Simulation summary

According to r²SCAN+rVV10, C10H10FN2O2V [C2/c, monoclinic] has a 2p-projected electron count per C site in the occupied bands of 2.9, a normalized first moment of the occupied C 2p projected density of states about the VBM of -4.21 eV, a 2p-projected electron count per O site in the occupied bands of 4.7, a normalized first moment of the occupied O 2p projected density of states about the VBM of -1.29 eV, a 2p-projected electron count per F site in the occupied bands of 5.6 and a normalized first moment of the occupied F 2p projected density of states about the VBM of -2.94 eV.
At the DFT-r2SCAN level, Nb3ZnN [Cmcm] shows a perceptual lightness L* of 79, an a* value of 1, a CIELAB b* of 2 and a CIE 1976 a,b chroma of 2.
According to DFT-r2SCAN, HfMoGe [Pnma, orthorhombic] has an interband contribution to ε2 at 0.5 eV of 69, an interband contribution to ε2 at 0.75 eV of 44, an interband contribution to ε2 at 1 eV of 31, an interband contribution to ε2 at 1.25 eV of 26, an interband contribution to ε2 at 1.5 eV of 20 and an interband contribution to ε2 at 2 eV of 22.
According to r²SCAN+rVV10, C8H20ClLiO8 [C2/c, monoclinic] has an E_above_hull of 428 meV atom⁻¹, an energy of cohesion of 3.93 eV per atom and a crystal density of 1.49 g/cm³.
According to DFT-r2SCAN, YAg7Al5 [Imm2, orthorhombic] has a principal EFG component Vzz at the Y site of 1.25 ×10²¹ V/m² and an yttrium electric field gradient (EFG) asymmetry parameter of 0.21.
According to DFT-r2SCAN, Pd3Au3Ga2 [P-62m, hexagonal] (remark: metallic, and in good metals electrons carry most of the heat) has a ratio of bulk modulus to shear modulus of 5.10, a vl of 3.77 km s⁻¹, a vt of 1.49 km s⁻¹, an average elastic wave velocity vm of 1.68 km s⁻¹, a Debye temperature θD of 200 K and a κph,min of 0.60 W/(m·K).
According to DFT-HSE06, 3R-silver nickelate [R-3m, rhombohedral] has a magnitude of the largest Ni magnetic moment within atomic spheres of 1.04 Bohr magnetons. As measured, AgNiO2 (2H delafossite, charge-ordered tripled cell, P6322) has an ordered moment of 1.552 μB (for Ni, 4 K, neutron powder diffraction).
At the r²SCAN+rVV10 level, Cs3SnSb3 [Cm, monoclinic] shows a cell volume per atom of 44 Å³ per atom.